Cu2SrSiS4 (No. 121)
functional: PET-MAD-S 1.6 (machine-learned potential)
remark: without LO-TO splitting
top zone-centre optical mode: 511 cm-1

InCsSe (No. 63)
functional: DFT-r2SCAN
remark: without LO-TO splitting
top zone-centre optical mode: 176 cm-1

Ni2NbSi3 (No. 115)
functional: DFT-HSE06
remark: without LO-TO splitting
top zone-centre optical mode: 374 cm-1

WC-type ZrS (No. 187)
functional: DFT-r2SCAN
remark: without LO-TO splitting
top zone-centre optical mode: 322 cm-1

3R-MoSe2 (No. 160), +0.5% uniaxial strain along [1-100]
functional: r2SCAN+D3(BJ)
remark: without LO-TO splitting
top zone-centre optical mode: 353 cm-1
measured: MoSe2 (2H, P63/mmc): highest zone-centre phonon 353 cm⁻¹ (few layers, film, 2 layers, 300 K, confocal Raman)

Ba2TlKBr6 (No. 146)
functional: DFT-r2SCAN
remark: without LO-TO splitting
top zone-centre optical mode: 130 cm-1

PtRh2Hf (No. 123), on the lattice of HfRh2Ni
functional: MACE-MPA-0 (machine-learned potential)
remark: without LO-TO splitting
top zone-centre optical mode: 221 cm-1

Sc4PdNi2Cu (R-3m)
functional: DFT-HSE06
remark: without LO-TO splitting
top zone-centre optical mode: 259 cm-1